DFT results

Calculations on Br<sub>6</sub>CaInMgNa (No. 146) with HSE yield a volume per atom of 31.3 A^3/atom.
Calculations on CFSr (No. 12) with SevenNet-0+D3(BJ) (machine-learned potential) yield a volume per atom of 17.9 A^3/atom.
With r2SCAN+rVV10+SOC, we obtain for CdI2-type stannic selenide a volume per atom of 26.3 A^3/atom. As measured, it has a volume of 25.74 Å³/atom (diffraction).
With r2SCAN+D4, we obtain for AlCuS<sub>4</sub>Zn<sub>2</sub> (No. 82) a volume per atom of 18.7 A^3/atom.
Calculations on GaPt<sub>2</sub>SrTi (No. 119) (ε<sub>biax</sub> = -1.5% in the (001) plane) with r²SCAN yield a volume per atom of 19.8 A^3/atom.
Calculations on O<sub>2</sub>Rb<sub>2</sub>Sr (No. 164) with r²SCAN yield a volume per atom of 24.8 A^3/atom.
Calculations on Mg2Si (Fm-3m) (at 6 GPa) with SG4 yield a volume per atom of 19.2 A^3/atom. As measured, Mg2Si (Fm-3m) at ambient pressure has a volume of 21.22 Å³/atom (diffraction).
Calculations on Ir<sub>7</sub>Ru (No. 187) with r²SCAN yield a volume per atom of 14.2 A^3/atom.
With PET-MAD-S 1.6 (machine-learned potential), we obtain for AlCaF<sub>6</sub> (No. 225) (uniaxial [111] strain of +0.75%) a volume per atom of 16.5 A^3/atom.
With LDA, we obtain for ordered Ba<sub>0.5</sub>Sr<sub>0.5</sub>PdGe<sub>3</sub> (No. 38) a volume per atom of 20.1 A^3/atom.
With r²SCAN, we obtain for In2Al2N3P (P3m1) a volume per atom of 14.8 A^3/atom.
With HISS+SOC, we obtain for AuZn<sub>5</sub> (No. 189) a volume per atom of 14.8 A^3/atom.